## orthorhombic NbSi2C3 [Imm2, no. 44]
SevenNet-l3i5 (machine-learned potential) results
incompressibility: 179 GPa

## rhombohedral ScInGa2O6 [R3, no. 146], +0.75% biaxial strain in the (0001) plane
r²SCAN results
remark: doubtful
hole conductivity effective mass (directional harmonic mean): 2.742 m_e

## cubic Yb3SnO [Pm-3m, no. 221]
GGA-PBEsol results
density ρ: 10.74 g/cc

## molybdenum(IV) telluride, atomically thin sheet, +2% uniaxial strain in its plane, at right angles to a shortest lattice vector, other dimensions held
GGA-PBE results
⟨dNN⟩: 2.758 Å
z_max − z_min of the atomic positions: 4.129 Å
shortest Mo–neighbor distance in the first coordination shell: 2.715 Å
maximum first-shell Mo–neighbour separation r_max: 2.931 Å

## HfZrO4 [Cmmm], +1.5% biaxial strain in the (001) plane
GW (G₀W₀@PBE) results
computed E_gap: 5.03 eV

## Sc2Mn2N3Cl3 [P-6m2]
PBE+U results
electronic DOS in a window of about ±0.2 eV centered on the Fermi energy: 0.159 states/eV per atom
electron spin polarization in an energy window around EF: 24.01 %
highest spin moment of any atom: 4.325 μ_B

## trigonal SnSSe [P3m1, no. 156], -1.6% biaxial strain in the (0001) plane
PBE+D3(BJ) results
remark: doubtful: the gap is so narrow that the bands may be inverted
hole conductivity effective mass (directional harmonic mean): 0.567 m_e

## orthorhombic InGaNAs [Pmm2, no. 25]
PET-OMat-S (machine-learned potential) results
E_form: -0.01 eV atom⁻¹

## WSeTe, sheet, -0.5% biaxial strain in its plane
PW91 results
computed E_gap: 1.45 eV

## tetragonal Sr2TiSnO6 [I4/m, no. 87]
vdW-DF-C09 results
volume per atom: 12.6 Å³/atom

## orthorhombic CoNiB2 [Amm2, no. 38]
LDA results
electronic DOS in a window of about ±0.2 eV centered on the Fermi energy: 0.512 states/eV per atom
mean magnitude of the group velocity on the Fermi surface: 3.385 10⁵ m/s

## rhombohedral Cr2AlNbSe6 [R3, no. 146], +0.75% biaxial strain in the (0001) plane
GGA-PBE results
electronic DOS in a window of about ±0.2 eV centered on the Fermi energy: 0.316 states/eV per atom
electron spin polarization in an energy window around EF: -57.29 %
highest spin moment of any atom: 3.100 μ_B

## hexagonal MnNBr [P-6m2, no. 187], on the lattice of ReNBr
rVV10 results
⟨dNN⟩: 2.084 Å
Mn-site bond distance averaged over the first neighbor shell: 2.471 Å

## tetragonal ordered Hf0.75Zr0.25O2 [P-4m2, no. 115], -1.5% biaxial strain in the (100) plane, other dimensions held
GGA-PBE results
strain-induced change in total energy: 6.672 meV/atom
mean in-plane normal stress in the tension-positive convention: -6.154 GPa

## bcc elemental iron
GGA-PBEsol results
single-crystal elastic constant C44: 125.4 GPa
highest spin moment of any atom: 2.084 μ_B
ν (Hill average): 0.296
polycrystalline longitudinal elastic wave velocity vl: 6.409 km/s
speed of sound (shear waves, polycrystal): 3.450 km/s
θD from elastic constants: 518.7 K
measured: C44 = 116 GPa (bcc, 250 K), ordered moment = 2.2 μB (for Fe, neutron scattering), Poisson's ratio = 0.28 (α, 293 K), longitudinal speed of sound = 5960 m/s, transverse speed of sound = 3.25 km/s, Debye temperature = 467 K (bulk Fe, approximate value)

## tetragonal TaMoCuAl5 [P4/mmm, no. 123]
optB88-vdW results
remark: doubtful: it includes the strain energy of another functional's geometry
E_form: -0.23 eV atom⁻¹

## orthorhombic SrPbHf2O6 [Amm2, no. 38], -2.4% uniaxial strain along [010]
GGA-PBEsol results
strain-induced change in total energy: 6.398 meV/atom
σ_uniaxial (tensile > 0): -6.018 GPa

## alpha-gallia, +0.8% biaxial strain in the (0001) plane
GGA-PBEsol results
computed direct gap Eg,dir: 2.798 eV
measured: unstrained Ga2O3 (α (corundum), R-3c): smallest direct gap = 5.3 eV

## SnPbGe2Se4 [Pm], +1.5% biaxial strain in the (001) plane
rVV10 results
maximum first-shell Se–neighbour separation r_max: 3.517 Å
strain along the (001) plane normal: -0.809 %

## NaNiO2 [Cmcm], spins alternating (110) planes
LDA results
remark: doubtful: the average over energy may be far from the value at the Fermi level itself, and can even change the other way
electronic DOS in a window of about ±0.4 eV centered on the Fermi energy: 0.409 states/eV per atom

## orthorhombic HfWTi2O8 [Cmmm, no. 65], -3% uniaxial strain along [100], other dimensions held
GGA-PBEsol results
remark: doubtful
strain-induced change in total energy: 16.86 meV/atom
σ_uniaxial (tensile > 0): -16.94 GPa

## orthorhombic Cu2Nb3S6Te [Amm2, no. 38]
GGA-PBEsol results
volume per atom: 18.0 Å³/atom

## orthorhombic ordered PbS0.25Se0.25Te0.5 [Pmm2, no. 25], +1.6% biaxial strain in the (010) plane
r²SCAN results
me*: 0.16 m_e

## rhombohedral CsHgAs3O6 [R3, no. 146], +2% biaxial strain in the (0001) plane, other dimensions held
HSE06@PBE results
computed E_gap: 2.51 eV

## tetragonal CsRbNaScF6 [P4_2/mmc, no. 131]
GGA-PBE results
computed E_gap: 6.92 eV

## ScIn4GaN6 [C2/m]
GGA-PBEsol results
hole conductivity effective mass (directional harmonic mean): 0.547 m_e
isotropic shear modulus μ (Hill approximation): 100.0 GPa
VRH Young's modulus: 254.3 GPa
ν (Hill average): 0.271
polycrystalline longitudinal elastic wave velocity vl: 6.441 km/s

## trigonal In3GaAl2Sb6 [P3m1, no. 156]
PET-OMat-S (machine-learned potential) results
isotropic shear modulus μ (Hill approximation): 21.20 GPa
VRH Young's modulus: 54.33 GPa
single-crystal elastic constant C11: 74.14 GPa
single-crystal elastic constant C12: 28.27 GPa
single-crystal elastic constant C13: 22.12 GPa
single-crystal elastic constant C33: 79.61 GPa

## SiGe [R-3m], +1% uniaxial strain along [11-20]
GGA-PBE results
remark: without LO-TO splitting
highest-frequency Γ mode without LO–TO splitting: 464 cm^-1
measured: Si0.5Ge0.5 (diamond-type random alloy, Fd-3m): highest zone-centre phonon = 490 cm⁻¹ (film, 300 K, Raman scattering)

## rhombohedral FeCoSi4 [R-3m, no. 166], +1.2% biaxial strain in the (0001) plane
GGA-PBEsol results
electronic DOS in a window of about ±0.2 eV centered on the Fermi energy: 0.586 states/eV per atom
mean in-plane normal stress in the tension-positive convention: 3.277 GPa

## hexagonal TaSTe [P-6m2, no. 187]
rev-vdW-DF2 results
remark: doubtful: it includes the strain energy of another functional's geometry
E_form: -0.68 eV atom⁻¹

## monoclinic Sc5InN6 [C2/m, no. 12]
GGA-PBE results
volume per atom: 11.8 Å³/atom

## indium(II) selenide, atomically thin sheet
HSE results
electron affinity: 4.21 eV